- rhenium technetium oxide (ReTcO6) in No. 123, neutral Tc vacancy (VTc), cell size N_atoms = 32: DFT-PBEsol mean outward shift of the defect site's first shell of neighbours 0.069 Å, largest shift of a host atom 0.124 Å
- Sb4Se3Te3 in C2/m, (010) surface, 6.2 Å film: DFT-PBEsol mean distance to the nearest neighbour 2.692 Å, distance between the film's outermost nuclei 4.322 Å, shortest distance between two atoms 2.493 Å
- BiSbSeTe2 in No. 160, free-standing 2D crystal, 2 monolayers: DFT (LDA) (remark: doubtful) ionization energy 5.1 eV
- beryllium zinc oxide (BeZn3O4) in No. 8, Cu substituting for Zn (CuZn) (site 2 of 3), doped with 16.7% copper: PBE+U net spin moment of the cell 1 μB, largest spin moment on one atom 0.753 μB
- W3TeS5, sheet: DFT-PBEsol mean distance to the nearest neighbour 2.433 Å, height between the outermost atoms 3.518 Å, lattice constant a 5.528 Å, mean distance from Te to its 3 nearest neighbours 2.705 Å, mean distance from S to its 3 nearest neighbours 2.401 Å
- B1 PbTe, (001) facet, 9.7 Å thick film: HSEsol electron affinity 3.7 eV; vs expt.: PbTe (Fm-3m): electron affinity = 4.6 eV (photoemission)
- WGeSi in No. 107, (110) facet, 4.6 Å thick film: PW91 (remark: doubtful: it includes the strain energy of another functional's geometry) surface energy 1.8 J/m²
- tungsten molybdenum sulfide (WMo2S6) in No. 8, neutral S vacancy (VS) (site 5 of 6), cell size N_atoms = 27: PBE+D3(BJ) mean outward shift of the defect site's first shell of neighbours -0.008 Å, largest shift of a host atom 0.071 Å
- Ge3SiO8 in No. 5, neutral O vacancy (VO) (site 3 of 4), cell size N_atoms = 24: DFT-r2SCAN calculated widest gap near the Fermi level 4.633 eV, calculated gap between filled and empty levels 4.633 eV
- Al3GaO6 in R3, Sn substituting for Al (site 2 of 3), 8.33% Sn: DFT-r2SCAN net spin moment of the cell 1 μB, largest spin moment on one atom 0.347 μB
- rutile VO2 in No. 136, (001) facet, 5.4 Å thick film: DFT-PBEsol calculated band gap 0.0 eV; vs expt.: bulk VO2 (phase not stated): band gap = 0.67 eV (semiconducting state, below transition)
- CoSbS in No. 198, neutral S antisite on the Sb site (SSb), 24-atom cell, μi = μi(pure element): RPBE (remark: doubtful: it includes the strain energy of another functional's geometry) formation energy -0.1 eV